{"formula": "PuNp2Sr3N6", "sg": "C2/m", "xc": "hybrid DFT (HSE06)", "theoretical least direct gap [eV]": 0.76}
{"formula": "IrSrF6", "sg": "R-3", "xc": "GW (G0W0 from r²SCAN)", "theoretical least direct gap [eV]": 3.15, "quasiparticle weight at valence top": 0.68, "quasiparticle weight at conduction bottom": 0.67}
{"formula": "orthorhombic α-CuSCN", "case": "on the r2SCAN structure", "expt.": "CuSCN (rhombohedral beta-CuSCN, R3m): smallest direct gap = 3.84 eV (film, UV-vis absorption)", "xc": "G0W0 from HSE06", "theoretical least direct gap [eV]": 4.48}
{"formula": "Eu2CsF7", "sg": "C2/m", "xc": "DFT (r2SCAN)", "theoretical least direct gap [eV]": 0.75}
{"formula": "InMo4S8", "sg": "F-43m", "xc": "DFT (r2SCAN)", "theoretical least direct gap [eV]": 0.44}
{"formula": "Nb2GdO6", "sg": "P-1", "xc": "hybrid DFT (HSE06)", "theoretical least direct gap [eV]": 1.31}
{"formula": "VHoO3", "sg": "P21/c", "xc": "hybrid DFT (HSE06)", "remark": "4f levels left out", "theoretical least direct gap [eV]": 2.79}
{"formula": "TaCoSr2O6", "sg": "Fm-3m", "xc": "GW (G0W0 from r²SCAN)", "theoretical least direct gap [eV]": 2.89, "theoretical band gap with spin-orbit coupling [eV]": 2.86, "theoretical least direct gap with spin-orbit coupling [eV]": 2.86}
{"formula": "FeCoMgO4", "sg": "P4122", "xc": "hybrid DFT (HSE06)", "theoretical least direct gap [eV]": 3.64}
{"formula": "V3TeBr4Cl3", "sg": "P1", "xc": "r²SCAN+U+rVV10", "theoretical least direct gap [eV]": 0.81, "theoretical band gap with spin-orbit coupling [eV]": 0.74}
{"formula": "CoP2", "sg": "P21/c", "case": "on the r2SCAN structure", "expt.": "band gap = 0.34 eV (powder, temperature dependence of resistivity)", "xc": "G0W0 from HSE06", "theoretical least direct gap [eV]": 0.87}
{"formula": "Lu4Ba3O9", "sg": "R32", "expt.": "Lu4Ba3O9 (R3): band gap = 5.64 eV (powder, diffuse reflectance)", "xc": "GW (G0W0 from r²SCAN)", "theoretical least direct gap [eV]": 5.21, "quasiparticle weight at conduction bottom": 0.84, "theoretical band gap with spin-orbit coupling [eV]": 5.03, "theoretical least direct gap with spin-orbit coupling [eV]": 5.03}
{"formula": "BaF", "sg": "Fddd", "xc": "DFT (r2SCAN)", "theoretical least direct gap [eV]": 0.31}
{"formula": "PaAu2Cs2Te4", "sg": "C2/m", "xc": "hybrid DFT (HSE06)", "theoretical least direct gap [eV]": 1.53}
{"formula": "ZnBaAsF", "sg": "P4/nmm", "xc": "GW (G0W0 from r²SCAN)", "theoretical least direct gap [eV]": 1.33}
{"formula": "V4Ba2Te3O18", "sg": "C2/c", "case": "on the r2SCAN structure", "xc": "G0W0 from r²SCAN, plus r²SCAN's shift by spin-orbit coupling", "theoretical least direct gap [eV]": 4.73}
{"formula": "BaCu2GeS4", "sg": "P3121", "case": "on the r2SCAN structure", "expt.": "band gap = 2.47 eV (powder)", "xc": "G0W0 from HSE06", "theoretical least direct gap [eV]": 2.81}
{"formula": "HgCu2SiSeS3", "sg": "Cm", "xc": "GW (G0W0 from r²SCAN)", "theoretical least direct gap [eV]": 1.34, "theoretical band gap with spin-orbit coupling [eV]": 1.34, "theoretical least direct gap with spin-orbit coupling [eV]": 1.34}
{"formula": "Os4ThAs12", "sg": "Im-3", "xc": "GW (G0W0 from r²SCAN)", "theoretical least direct gap [eV]": 1.04, "theoretical least direct gap with spin-orbit coupling [eV]": 0.85}
{"formula": "Cs8I3Br4", "sg": "C2/m", "xc": "hybrid DFT (HSE06)", "theoretical least direct gap [eV]": 0.68, "theoretical band gap with spin-orbit coupling [eV]": 0.49}
{"formula": "TiZrPb2O6", "sg": "I4mm", "xc": "GW (G0W0 from r²SCAN)", "theoretical least direct gap [eV]": 4.20, "theoretical band gap with spin-orbit coupling [eV]": 3.62, "theoretical least direct gap with spin-orbit coupling [eV]": 4.02}
{"formula": "PuCeNa2Se4", "sg": "P2/m", "xc": "r²SCAN+rVV10", "theoretical least direct gap [eV]": 0.30}
{"formula": "stannite Cu2CdSnSe4", "sg": "I-42m", "case": "on the HSE06 structure", "expt.": "band gap = 0.89 eV (tetragonal)", "xc": "G0W0 from HSE06", "theoretical least direct gap [eV]": 0.93}
{"formula": "TiPu2Ca3N6", "sg": "Cm", "xc": "hybrid DFT (HSE06)", "theoretical least direct gap [eV]": 1.48}